{"formula": "AgInZrSe3", "sg": "P21/m", "xc": "r2SCAN+rVV10", "V/N [Å³ per atom]": 24.9}
{"formula": "TiMn4Al3", "sg": "P4/mmm", "xc": "DFT (r2SCAN)", "V/N [Å³ per atom]": 14.2}
{"formula": "LaScPd4", "sg": "Cmcm", "xc": "DFT (r2SCAN)", "V/N [Å³ per atom]": 19.1}
{"formula": "Ti2Co2Ag", "sg": "P4/mbm", "xc": "DFT (r2SCAN)", "V/N [Å³ per atom]": 13.9}
{"formula": "MnPtIrO6", "sg": "P-31c", "xc": "r2SCAN+U", "V/N [Å³ per atom]": 11.1}
{"formula": "PbHgTc2O8", "sg": "R-3m", "xc": "DFT (r2SCAN)", "V/N [Å³ per atom]": 19.5}
{"formula": "hexagonal vanadium disilicide", "xc": "DFT (r2SCAN)", "V/N [Å³ per atom]": 12.5, "experimental value": "volume = 12.82 Å³/atom (diffraction)"}
{"formula": "Li4Ce3ZrSe8", "sg": "R-3m", "xc": "DFT (r2SCAN)", "V/N [Å³ per atom]": 24.2}
{"formula": "La4GePS2", "sg": "P2/m", "xc": "r2SCAN+rVV10", "V/N [Å³ per atom]": 27.4}
{"formula": "Y8CAs3Se3", "sg": "R-3m", "xc": "r2SCAN+rVV10", "V/N [Å³ per atom]": 24.7}
{"formula": "Sr2Ni17", "sg": "R-3m", "xc": "DFT (r2SCAN)", "V/N [Å³ per atom]": 12.8}
{"formula": "NaTl3Tc2O8", "sg": "C2/m", "xc": "DFT (r2SCAN)", "V/N [Å³ per atom]": 17.6}
{"formula": "Fe6ZnAl", "sg": "Amm2", "xc": "DFT (r2SCAN)", "V/N [Å³ per atom]": 12.2}
{"formula": "Ca2Pd3Ge2", "sg": "Pmma", "xc": "DFT (r2SCAN)", "V/N [Å³ per atom]": 20.4}
{"formula": "Sc2W4Si5", "sg": "Ibam", "xc": "DFT (r2SCAN)", "V/N [Å³ per atom]": 15.2}
{"formula": "AgCu2GaS4", "sg": "Pmn21", "xc": "DFT (r2SCAN)", "V/N [Å³ per atom]": 19.2}